Calculated properties

When spinel ZnGa₂O₄ [Fd-3m, cubic] (+1.6% uniaxial strain along [001]) is calculated with RS-DDH, the calculated Eg^dir is 5.097 eV.
We ran r2SCAN on Ba₃ZrSn₂O₉ [P4/mmm, tetragonal] (at 3 GPa) and found that its calculated Eg^dir is 2.739 eV.
When GaAlAs₂ [P3m1, trigonal] is calculated with PBEsol, the calculated Eg^dir is 0.813 eV.
We ran SOGGA on Cd₂TeSO₈ [P-4m2, tetragonal] (at 1 GPa) (remark: doubtful: the cell may not be fully relaxed) and found that its calculated Eg^dir is 2.170 eV.
We ran HSE06 on AgCd₂AlSe₄ [Cm, monoclinic] (-3% uniaxial strain along [100]) and found that its calculated Eg^dir is 1.282 eV, its energy difference ΔE with respect to the unstrained lattice is 3.555 meV per atom and its uniaxial stress (tension positive) is -1.312 GPa.
We ran TASK on Te₂O₂SeS [Pm, monoclinic] and found that its calculated Eg^dir is 2.391 eV.
When Ag₄Cd₂SnGeS₈ [Pm, monoclinic] (at 4.5 GPa) is calculated with HSE06, the calculated Eg^dir is 1.742 eV.
We ran GW (G0W0 from r²SCAN) on InBiSi₂O₇ [C2, monoclinic] and found that its calculated Eg^dir is 5.332 eV and its median optical transition energy is 11.19 eV.
We ran HSE06+D3 on YLuCl₂Br₄ [C2, monoclinic] (+0.75% biaxial strain in the (001) plane) and found that its calculated Eg^dir is 5.477 eV, its energy difference ΔE with respect to the unstrained lattice is 0.524 meV per atom and its average in-plane normal stress (+ tensile, − compressive) is 0.290 GPa.
When HfZrTi₂O₈ [P-42m, tetragonal] is calculated with LDA (VWN), the calculated Eg^dir is 2.420 eV.
When Pb₂Cd₃S₃Se₂ [R3m, rhombohedral] is calculated with PBEsol, the calculated Eg^dir is 0.897 eV.
We ran r²SCAN0 on wurtz-stannite Cu₂ZnSiS₄ (+1.5% uniaxial strain along [010]) and found that its calculated Eg^dir is 3.713 eV. Experimentally, unstrained Cu2ZnSiS4 (wurtz-stannite, Pmn21) has a smallest direct gap of 3.48 eV (single crystal, E parallel to c, extrapolated to 0 K, piezoreflectance).
We ran rVV10 on C₁₀H₁₆N₂Se₂ [P-1, triclinic] (at 1 GPa) and found that its calculated Eg^dir is 2.524 eV.
We ran HSEsol on epsilon-FeSi (-4.5% biaxial strain in the (110) plane, other dimensions held) and found that its calculated Eg^dir is 1.378 eV. In the lab, unstrained FeSi (P213) shows a smallest direct gap of 0.08 eV (single crystal, 4.2 K, infrared reflectivity and THz spectroscopy).
We ran vdW-DF-cx on Ta3NbO10 [Cm] (+1.6% biaxial strain in the (001) plane, other dimensions held) and found that its calculated Eg^dir is 1.747 eV.
When Ba₂ZnHgO₄ [P2/m, monoclinic] is calculated with M06, the calculated Eg^dir is 4.600 eV.